Heusler TiFe2Sn (Fm-3m): theory against experiment

Lattice constant a. Calculations give 6.035 Å with GGA-PBE, 5.96 Å with GGA-PBEsol, 5.903 Å with DFT-LDA, 5.96 Å with HSE and 5.995 Å with r²SCAN. Experiment gives 6.063 Å (powder, 295 K).

Volume. Calculations give 13.08 Å³/atom with HISS, 13.45 Å³/atom with vdW-DF3-opt2, 13.23 Å³/atom with GGA-PBEsol, 13.38 Å³/atom with SCAN, 13.27 Å³/atom with SG4, 13.26 Å³/atom with HSE, 13.8 Å³/atom with PET-OMat-S (machine-learned potential), 13.76 Å³/atom with SevenNet-0 (machine-learned potential), 12.92 Å³/atom with HSEsol, 12.9 Å³/atom with DFT-LDA, 13.97 Å³/atom with LAK, 13.76 Å³/atom with MACE-MPA-0 (machine-learned potential), 13.76 Å³/atom with GGA-PBE and 13.47 Å³/atom with r²SCAN. In the lab it is 14.01 Å³/atom (diffraction).